{"compound": "Mn5Ga6", "space_group": "C2/m", "method": "r²SCAN", "B0 [GPa]": 82}
{"compound": "hexagonal Zr6FeBi2", "space_group": "P-62m", "method": "r²SCAN", "B0 [GPa]": 104}
{"compound": "A15 Nb3Al", "measured": "bulk modulus 177 GPa (powder)", "method": "LDA", "B0 [GPa]": 182}
{"compound": "hexagonal Ca3Cu8Sn4", "space_group": "P6_3mc", "method": "r²SCAN", "B0 [GPa]": 79}
{"compound": "γ-Si3N4", "measured": "bulk modulus 300 GPa (cubic spinel, isentropic, Birch-Murnaghan fit to shock data, zero-pressure density assumed, shock Hugoniot measurement)", "method": "r²SCAN", "B0 [GPa]": 322}
{"compound": "orthorhombic ZnIn2GeN4", "space_group": "Pmn2_1", "method": "r²SCAN", "B0 [GPa]": 157}
{"compound": "hexagonal Sm7Rh3", "space_group": "P6_3mc", "method": "r²SCAN", "B0 [GPa]": 53}
{"compound": "orthorhombic Pt2AlO6", "space_group": "Pnnm", "method": "r²SCAN", "B0 [GPa]": 187}